ScIn₂BN₄ [P3m1, #156]; r²SCAN (remark: without LO-TO splitting); highest zone-center phonon frequency: 1249 cm⁻¹
Cu₂PbTiSe₄ [I-4, #82]; PET-OMat-S+D3(BJ) (machine-learned potential) (remark: without LO-TO splitting); highest zone-center phonon frequency: 313 cm⁻¹
Cs₂AgYBr₆ [Fm-3m, #225]; PBE+SOC (remark: without LO-TO splitting); highest zone-center phonon frequency: 178 cm⁻¹
α-quartz SiO2 [P3221], +2% uniaxial strain along [1-100]; CHGNet 0.3.0+D3(BJ) (machine-learned potential) (remark: without LO-TO splitting); highest zone-center phonon frequency: 1096 cm⁻¹ [measured: unstrained SiO2 (P3221): highest zone-centre phonon 1157 cm⁻¹ (1.5 K, infrared reflectivity fit)]
wurtzite GaP [P6₃mc, #186], (0001) in-plane biaxial strain of +1.5%, no out-of-plane cell relaxation; GGA-PBE (remark: without LO-TO splitting); highest zone-center phonon frequency: 346 cm⁻¹ [measured: unstrained GaP (F-43m): highest zone-centre phonon 364.2 cm⁻¹ (far-infrared ellipsometry)]
calcite-type CrBO₃; r²SCAN (remark: without LO-TO splitting); highest zone-center phonon frequency: 1247 cm⁻¹
MoSi2-type Au₂Al; r²SCAN (remark: without LO-TO splitting); highest zone-center phonon frequency: 191 cm⁻¹
SiGe [Pmma, #51], biaxially strained by +2% in the (010) plane; Tersoff (force field) (remark: without LO-TO splitting); highest zone-center phonon frequency: 480 cm⁻¹ [measured: Si0.5Ge0.5 (diamond-type random alloy, Fd-3m): highest zone-centre phonon 490 cm⁻¹ (film, 300 K, Raman scattering)]
YSiGeNbO₈ [I-4m2, #119]; SevenNet-l3i5 (machine-learned potential) (remark: without LO-TO splitting); highest zone-center phonon frequency: 988 cm⁻¹
chalcopyrite CuInSe₂, under 0.5 GPa; SevenNet-l3i5 (machine-learned potential) (remark: without LO-TO splitting); highest zone-center phonon frequency: 206 cm⁻¹ [measured: CuInSe2 (I-42d) at ambient pressure: highest zone-centre phonon 212 cm⁻¹ (unpolarised far-infrared reflectivity)]
NaLiTa2O6 [Fm-3m]; GGA-PBEsol (remark: without LO-TO splitting); highest zone-center phonon frequency: 984 cm⁻¹
Ta₂V₂CN₃ [P3m1, #156]; MACE-MPA-0 (machine-learned potential) (remark: without LO-TO splitting); highest zone-center phonon frequency: 611 cm⁻¹